Computed values

In experiments on V2C (Pbcn), a = 4.57, b = 5.742, c = 5.026 Å (diffraction, on the paper's own axes). optB88-vdW predicts that alpha-divanadium carbide has a lattice constant a of 4.527 Å, a lattice parameter b of 5.747 Å and a c of 5.028 Å.